DFT (r2SCAN) run on ordered Ta0.25Nb0.75As0.5P0.5 (space group Pmm2), S_{P} (next to 6 Nb), 25% S-doped finished: lattice constant a = 3.366 Å, lattice constant b = 3.413 Å, lattice constant c = 11.60 Å, mean distance from the doped site to its 6 nearest neighbours = 2.550 Å, change in volume per atom = -0.277 %
DFT (PBEsol) run on ordered Mg0.5Zn0.5O (space group P4/mmm) finished: volume = 9.6 Å³/atom
HSE06+D3(BJ)-ATM run on GaAl5As6 (space group Pmm2), neutral As vacancy (site 2 of 4), 24-atom cell finished: calculated widest gap near the Fermi level = 0.619 eV, calculated gap between filled and empty levels = 0.000 eV
PET-MAD-S 1.6 (machine-learned potential) run on rock-salt TiN (space group Fm-3m) finished: energy of formation = -1.99 eV/atom; vs experiment: formation enthalpy = -338 kJ/mol (rock-salt (B1), 293 K)
DFT-LDA run on (110) CoNiAl2 surface (space group P4/mmm), film 9.9 angstroms in thickness finished: surface energy = 2.14 J/m2
DFT-LDA run on chromium(III) oxychloride, two-dimensional crystal finished: lattice constant a = 3.122 Å, lattice constant b = 3.789 Å, height between the outermost atoms = 5.005 Å
DFT (PBEsol) run on CaB2H8 (space group P42/m) finished: lattice constant a = 6.561 Å, lattice constant c = 4.311 Å; vs experiment: a = 6.88, c = 4.32 Å (powder, synchrotron X-ray diffraction)
r2SCAN+rVV10 run on lanthanum hexaboride (space group Pm-3m), neutral v_{B}, supercell size: 28 atoms, chemical potential limit: La-rich (remark: doubtful: it includes the strain energy of another functional's geometry) finished: defect formation energy = 2.85 eV